We ran DFT-PBE on a sheet of LuLaTe6 (+2.4% biaxial strain in its plane) and found that its elastic strain energy is 14.81 meV/atom and its mean normal membrane stress (tension positive) is 3.537 N/m.
We ran DFT-PBEsol on monoclinic ZrO$_2$ [P2$_1$/c, No. 14] (+2% strain along [001], no Poisson relaxation) and found that its avg. NN distance r$_{NN}$ is 2.086 Å, its minimum first-shell coordination distance d$_{min}$ of Zr is 2.050 Å and its distance from zirconium to the furthest atom in its first coordination sphere is 2.291 Å.
We ran DFT-PBE on HfNbZr2S8 [C222] and found that its density is 4.321 g cm⁻³, its avg. NN distance r$_{NN}$ is 2.496 Å, its a-axis lattice constant is 7.128 Å, its length of lattice vector b is 10.75 Å, its lattice parameter c is 7.124 Å and its average of the 6 shortest interatomic distances from the Nb site is 2.483 Å.
We ran MACE-MPA-0 (machine-learned potential) on rhombohedral In$_2$Al$_3$As$_3$Sb$_2$ [R3m, No. 160] and found that its C$_{44}$ is 17.80 GPa.
We ran PBE+D3(BJ) on trigonal CdZnTe$_2$ [P3m1, No. 156] and found that its electron band mass is 0.08 mₑ.
When tetragonal RbSnBr$_2$I [P4/mmm, No. 123] is calculated with PET-OMAD-S (machine-learned potential), the arithmetic mean of the Voigt and Reuss shear moduli is 6.94 GPa, the VRH Young's modulus is 18.51 GPa, the C$_{11}$ is 48.34 GPa, the C$_{12}$ is 5.85 GPa, the C$_{13}$ is 3.82 GPa and the C$_{33}$ is 43.09 GPa.
When Ba3Ti2PbO9 [Cmmm] is calculated with HSEsol, the computed min. direct gap is 3.212 eV.
We ran DFT (LDA) on tetragonal Pr$_2$CuO$_4$ [I4/mmm, No. 139] and found that its cell volume per atom is 12.4 Å³/atom. When Pr2CuO4 (I4/mmm) is measured, the volume is 13.69 Å³/atom (diffraction).
We ran PBE+SOC on wurtzite CdTe and found that its computed min. direct gap is 0.489 eV. Experiment gives CdTe (P63mc) a band gap of 1.47 eV (film, UV-Vis absorption).
When rhombohedral HgSnSe$_2$ [R-3m, No. 166] is calculated with MACE-MPA-0 (machine-learned potential), the E$_{form}$ is -0.27 eV per atom.
When FeB4 [Pnnm] (at 10 GPa) is calculated with RPBE, the cell volume per atom is 7.0 Å³/atom. Experimentally, FeB4 (Pnnm) at ambient pressure has a volume of 7.28 Å³/atom (diffraction).
We ran HSE06@PBE on a sheet of SnS2 and found that its E$_{vac}$ − E$_{VBM}$ is 7.28 eV.